First-principles data

ordered Sc0.5In0.5N (R-3m)
functional: PET-OMat-S (machine-learned potential)
B0: 178 GPa

RuCuAg2 (P3m1)
functional: DFT-PBEsol
ΔHf: 0.29 eV per atom

antifluorite Na2Te, pressurized to 4 GPa
functional: DFT-PBEsol
CBM effective mass: 0.21 m₀

NbTa2VC4 (P4/mmm)
functional: MACE-MPA-0 (machine-learned potential)
atomic volume: 10.8 Å3/atom

NbMoCN (P3m1)
functional: DFT-PBE
remark: doubtful: it includes the strain energy of another functional's geometry
ΔHf: -0.62 eV per atom

WC-type NbN, (11-20) biaxial strain, ε = -1%
functional: DFT-PBEsol
remark: without LO-TO splitting
ω_max(Γ): 570 1/cm

2H-ZnS, pressurized to 5 GPa
functional: DFT-PBEsol
CBM effective mass: 0.18 m₀
lab value: ZnS (P63mc) at ambient pressure: electron mass = 0.28 m_e (experimental value quoted from Madelung's 1992 compilation)

calcite-type ScBO3 (R-3c)
functional: vdW-DF-cx
calculated band gap: 4.34 eV

AlBP2 (R3m), -1.5% biaxial strain in the (11-20) plane, other dimensions held
functional: PBE0@PBE
calculated band gap: 1.65 eV

CdBeSSe (P3m1)
functional: DFT-PBEsol
remark: doubtful
static relative permittivity: 10.1

cubic Li2S, +2.4% biaxial strain parallel to (111), zero out-of-plane strain
functional: DFT-PBEsol
CBM effective mass: 0.40 m₀

AlSb, (001) biaxial strain, ε = +0.5%
functional: DFT-PBEsol
Hill-averaged shear modulus GH: 29.14 GPa
Young's modulus E in the Hill approximation: 73.85 GPa
energy relative to the unstrained structure: 0.330 meV/atom
direction-averaged in-plane stress σip (positive for tension): 0.396 GPa
ν (Hill average): 0.267
lab value: unstrained AlSb (F-43m): shear modulus = 33 GPa (polycrystal, 298 K), Young's modulus = 83 GPa (polycrystal, 298 K); unstrained AlSb (zincblende, F-43m): Poisson's ratio = 0.33

ordered CuI0.75Br0.25 (P-43m)
functional: DFT-PBEsol
atomic volume: 25.2 Å3/atom

fluorite-type Al2Pt (Fm-3m), (110) biaxial strain, ε = +4.5%
functional: PET-OMAD-S (machine-learned potential)
energy relative to the unstrained structure: 26.78 meV/atom
direction-averaged in-plane stress σip (positive for tension): 3.840 GPa

Rb2O6IBr (R3m)
functional: DFT-PBEsol
CBM effective mass: 0.60 m₀

fcc Ca (Fm-3m)
functional: MS2
N(E) within ~0.2 eV of EF: 1.018 states/eV per atom
mean magnitude of the group velocity on the Fermi surface: 4.303 10⁵ m/s

Ba (Im-3m), at 1.5 GPa
functional: PET-OMAD-S (machine-learned potential)
B0: 13 GPa
lab value: Ba (bcc, Im-3m) at ambient pressure: bulk modulus = 9.6 GPa

Al6WTa (Cmmm)
functional: DFT-r2SCAN
remark: without LO-TO splitting
ω_max(Γ): 407 1/cm

HgNa2Se2 (I4/mmm)
functional: DFT-PBE
CBM effective mass: 0.26 m₀

B1 PbSe, (001) biaxial strain, ε = +2.25%
functional: DFT-PBE
CBM effective mass: 0.13 m₀
lab value: unstrained PbSe (Fm-3m): electron mass = 0.07 m_e (300 K)

AgLiGe (P6_3/mmc)
functional: DFT-r2SCAN
B0: 65 GPa

ordered Cd0.5Zn0.5S (P-4m2), pressurized to 1 GPa
functional: DFT (LDA)
CBM effective mass: 0.13 m₀

half-Heusler SnAuMg
functional: DFT-PBEsol
density ρ: 8.550 g cm⁻³
mean distance to the closest neighbouring atom: 2.778 Å
unit-cell parameter a: 6.416 Å
mean distance between the gold site and the 8 closest atoms: 2.778 Å
lab value: a = 6.41 Å (filled zinc blende type)

LuS (Fm-3m), at the lattice parameters of ScS
functional: DFT-r2SCAN
electrical resistivity at 300 K: 15.8 micro-ohm cm